Computed values

PW91 predicts that zinc-blende GaP (F-43m) has a volume per atom of 21.2 Å³/atom. In experiments on GaP (F-43m), the volume is 20.24 Å³/atom (diffraction).
vdW-DF2 gives an ultrathin sheet of As2O3 (arsenious oxide) a calculated minimum vertical band gap of 4.399 eV.
LDA gives FeNi (Pm-3m) a density of electronic states g(E) within roughly 0.2 eV on either side of the Fermi level of 1.695 states/eV per atom, a mean Fermi velocity ⟨vF⟩ of 2.263 10⁵ m/s, a near-EF spin polarization of -82.58 % and a maximum site-projected spin moment of 2.665 μB. When Fe0.5Ni0.5 (alloy, Fm-3m) is measured, the ordered moment is 2.54 μB (single crystal, for Fe, 300 K, disordered, neutron scattering).
PBE+D3(BJ) predicts that MoS4V (P-3m1) (uniaxially strained by -0.5% along [1-100]) has a lattice parameter along the a axis of 3.132 Å, a lattice parameter c of 23.65 Å, a calculated density of 4.532 g/cm3, an average nearest-neighbor distance of 2.365 Å, a minimum first-shell distance around V of 2.335 Å and a largest V–ligand distance in the first coordination shell of 2.343 Å.
GGA-PBEsol gives PbCdTe2 (P4/mmm) a calculated bandgap of 0.00 eV.
HSE06@PBE gives a sheet of HfSe2 (+1.6% biaxial strain in its plane) an ionization potential of 6.04 eV.
GGA-PBE predicts that BaZrO2 (R3m) (-3% uniaxial strain along [0001]) has a lattice parameter along the a axis of 3.762 Å, a lattice parameter c of 20.12 Å, a calculated density of 5.264 g/cm3, an average nearest-neighbor distance of 2.178 Å, a minimum first-shell distance around Ba of 2.626 Å and a largest Ba–ligand distance in the first coordination shell of 2.626 Å.
GGA-PBE predicts that Cd2BiAsS6 (P312) has a relative energy vs. the P-31m ordering with 67% heteroatomic pairs of -5.340 meV atom⁻¹.
rSCAN gives AlMo3 (Immm) a density of electronic states g(E) within roughly 0.2 eV on either side of the Fermi level of 0.718 states/eV per atom and a mean Fermi velocity ⟨vF⟩ of 3.945 10⁵ m/s.
GGA-PBEsol gives PbS6SnTi2 (P4/mmm) a volume per atom of 20.7 Å³/atom.
GGA-PBEsol gives PbCaTi2O6 (R3m) a calculated density of 6.119 g/cm3, an average nearest-neighbor distance of 1.984 Å, a lattice parameter along the a axis of 5.496 Å, a lattice parameter c of 13.67 Å and an average distance from the Pb site to its 12 nearest neighbors of 2.773 Å.
rSCAN predicts that GeSi (P3m1) ([1-100]–[0001] shear strain: +2.25%) has a reciprocal of the direction-averaged inverse hole effective mass of 0.160 m_0.
LDA gives NaOTl (P6_3mc) (+1% biaxial strain parallel to (0001), zero out-of-plane strain) a calculated minimum vertical band gap of 1.440 eV.
PET-OMAD-S (machine-learned potential) gives ZrWO5 (Pmn21) (+1.2% biaxial strain in the (010) plane) an energy relative to the unstrained structure of 4.283 meV atom⁻¹ and a mean biaxial stress (tension positive) of 3.893 GPa.
SevenNet-0 (machine-learned potential) gives As6Ga5In (R3) an elastic stiffness constant C44 of 21.92 GPa, a Poisson's ratio (Voigt–Reuss–Hill average) of 0.304, a HV (empirical estimate) of 3.683 GPa, a longitudinal acoustic velocity (polycrystalline average) of 4.117 km s⁻¹, a transverse elastic wave velocity in the polycrystal of 2.184 km s⁻¹ and a ΘD (elastic) of 249.5 K.
PET-OMAD-S (machine-learned potential) gives C2Pb3Si3 (P3m1) (remark: without LO-TO splitting) a highest phonon wavenumber at q = 0 (without LO–TO splitting) of 554 cm-1.
GGA-PBE gives CuMnNi2 (Cmmm) (remark: not the ground state; doubtful) a near-EF spin polarization of -22.07 %.
GGA-PBEsol gives O6PbSc2Zr (P2_1/c) an average distance from the Pb site to its 4 nearest neighbors of 2.474 Å.
GGA-PBE predicts that Mn2FePt3 (Pmmm) (on the lattice of Mn2FeNi3) has a calculated bandgap of 0.00 eV.
r²SCAN+rVV10 gives Ba2Ca2CdO8Pd3 (P4/mmm) a density of electronic states g(E) within roughly 0.4 eV on either side of the Fermi level of 0.224 states/eV per atom.
GGA-PBEsol gives As2Sc2Se2Zr (Pmmm) (under biaxial strain of +3% in the (010) plane) a lattice parameter along the a axis of 5.495 Å, a b-axis lattice constant of 5.312 Å, a lattice parameter c of 5.526 Å, a calculated density of 5.033 g/cm3, an average nearest-neighbor distance of 2.669 Å and a minimum first-shell distance around Se of 2.656 Å.
LDA gives AlGaN2 (P3m1) (under an applied pressure of 20 GPa) a lattice parameter along the a axis of 3.042 Å, a lattice parameter c of 4.920 Å, a calculated density of 5.253 g/cm3, an average nearest-neighbor distance of 1.845 Å and an average distance from the N site to its 4 nearest neighbors of 1.857 Å.
rSCAN gives a sheet of GaSe (on the lattice of GaS) a calculated bandgap of 2.46 eV.
GGA-PBE predicts that CdGeIn2O6 (P-6m2) (in the ZnIn2GeO6 lattice) has a density of electronic states g(E) within roughly 0.2 eV on either side of the Fermi level of 0.091 states/eV per atom.